ordered Cd₀.₅Hg₀.₅CN₂ [R3̄m, #166] (1 + 1 superlattice) was studied in DFT-PBEsol, where its average high-frequency dielectric constant equals 5.491 and its isotropically averaged refractive index n(λ → ∞) equals 2.343.
ZrGeO4 [I41/amd] was studied in DFT-PBEsol, where its average high-frequency dielectric constant equals 4.519, its isotropically averaged refractive index n(λ → ∞) equals 2.126 and its linear birefringence (e-ray index minus o-ray index) equals 0.108.
LaYAl2O6 [P4/mmm] (1 + 1 superlattice) was studied in DFT-PBEsol, where its average high-frequency dielectric constant equals 4.772, its threshold energy for strong absorption (10 per micrometer) equals 4.626 eV, its optical reflectance for 589 nm light equals 15.03 %, its optical constant n at 589 nm equals 2.266, its optical extinction coefficient at a wavelength of 589 nm equals 0.000 and its optical constant n at 193 nm equals 2.688.
Within DFT-PBEsol, ordered Zn₀.₅Cd₀.₅CN₂ [R3̄m, #166] (1 + 1 superlattice) is found to have an average high-frequency dielectric constant of 4.766, a threshold energy for strong absorption (10 per micrometer) of 3.904 eV, an optical reflectance for 589 nm light of 16.94 %, an optical constant n at 589 nm of 2.399, an optical extinction coefficient at a wavelength of 589 nm of 0.000 and an optical constant n at 193 nm of 2.055.
Within DFT-PBEsol, ordered Al₀.₅Ga₀.₅N [P4̄m2, #115] (3 + 3 superlattice) is found to have an average high-frequency dielectric constant of 5.206, an isotropically averaged refractive index n(λ → ∞) of 2.282 and a linear birefringence (e-ray index minus o-ray index) of -0.006. As measured, Al0.5Ga0.5N (alloy, P63mc) has an electronic permittivity of 4.4 (film, in the basal plane, infrared ellipsometry).
Zn4SeTe3 [R3m] was studied in DFT-PBEsol (remark: doubtful), where its average high-frequency dielectric constant equals 9.085 and its isotropically averaged refractive index n(λ → ∞) equals 3.014.
cubic perovskite YAlO3 [Pm-3m] was studied in DFT-PBEsol, where its average high-frequency dielectric constant equals 4.682, its threshold energy for strong absorption (10 per micrometer) equals 4.634 eV, its optical reflectance for 589 nm light equals 14.77 %, its optical constant n at 589 nm equals 2.249, its optical extinction coefficient at a wavelength of 589 nm equals 0.000 and its optical constant n at 193 nm equals 2.495. As measured, YAlO3 (orthorhombic distorted perovskite (Pbnm), Pnma) has an electronic permittivity of 3.625 (single crystal, along b, 300 K, spectroscopic ellipsometry). As measured, YAlO3 (perovskite) has a refractive index of 1.94 (emission peak 347 nm).
rock-salt KCl [Fm-3m] was studied in r2SCAN+D4, where its average high-frequency dielectric constant equals 2.260, its isotropically averaged refractive index n(λ → ∞) equals 1.503 and its linear birefringence (e-ray index minus o-ray index) equals 0.000. Measurements on it find an electronic permittivity of 2.13 (NaCl type) and a refractive index of 1.4904 (sylvine, at 589.3 nm, 298 K).
Within r2SCAN+D3(BJ), ordered AgAl₀.₅Ga₀.₅O₂ [R3̄m, #166] (1 + 1 superlattice) is found to have an average high-frequency dielectric constant of 5.450 and an isotropically averaged refractive index n(λ → ∞) of 2.334.
Within EV93, CuC₂N₃ [Cmcm, #63] is found to have an average high-frequency dielectric constant of 3.714 and an isotropically averaged refractive index n(λ → ∞) of 1.927.
MgP₂ [I4₁22, #98] was studied in SG4 (remark: doubtful), where its average high-frequency dielectric constant equals 9.343 and its isotropically averaged refractive index n(λ → ∞) equals 3.057.
Within DFT-PBEsol, SnPbSb₂O₄ICl [Amm2, #38] (1 + 1 superlattice) (remark: doubtful: it relaxed to a cell whose proportions differ from the given one's by over 8%) is found to have an average high-frequency dielectric constant of 6.871 and an isotropically averaged refractive index n(λ → ∞) of 2.621.
YLuBi2O8 [C2] (1 + 1 superlattice) was studied in DFT-PBEsol (remark: doubtful), where its average high-frequency dielectric constant equals 6.804 and its isotropically averaged refractive index n(λ → ∞) equals 2.608.
Within DFT-PBEsol, SnSiO4 [I-4m2] is found to have an average high-frequency dielectric constant of 3.766, an isotropically averaged refractive index n(λ → ∞) of 1.941 and a linear birefringence (e-ray index minus o-ray index) of 0.026.